LiAs$_{4}$O$_{6}$I [No. 191] / r2SCAN+rVV10 / cell volume per atom 17.6 Å3/atom
WC-type ruthenium monoboride / r2SCAN meta-GGA / cell volume per atom 10.1 Å3/atom
LaNi$_{4}$Ag [No. 216] / r2SCAN meta-GGA / cell volume per atom 14.8 Å3/atom
BaCuP [No. 194] / r2SCAN+rVV10 / cell volume per atom 23.0 Å3/atom
NiAs-type vanadium monophosphide, non-spin-polarized / r2SCAN meta-GGA / cell volume per atom 13.3 Å3/atom [experimental value: VP (P63/mmc): volume 13.62 Å³/atom (diffraction)]
Tb$_{2}$AlC$_{2}$H [No. 166] / r2SCAN meta-GGA / cell volume per atom 14.1 Å3/atom
K2MgTe2 [Ibam] / r2SCAN+rVV10 / cell volume per atom 36.9 Å3/atom
Ba$_{3}$ZrTi$_{2}$O$_{9}$ [No. 164] / r2SCAN+rVV10 / cell volume per atom 13.3 Å3/atom
MgHg2 [I4/mmm] / r2SCAN meta-GGA / cell volume per atom 21.7 Å3/atom [experimental value: volume 21.60 Å³/atom (diffraction)]
Rb$_{3}$Cu$_{3}$Se$_{2}$S [No. 63], non-spin-polarized / r2SCAN+rVV10 / cell volume per atom 30.9 Å3/atom
Na$_{2}$BaMgV$_{2}$O$_{8}$ [No. 164] / PBE0 / cell volume per atom 13.5 Å3/atom
MgGa$_{2}$Te$_{4}$ [No. 166] / vdW-DF3-opt2 / cell volume per atom 31.0 Å3/atom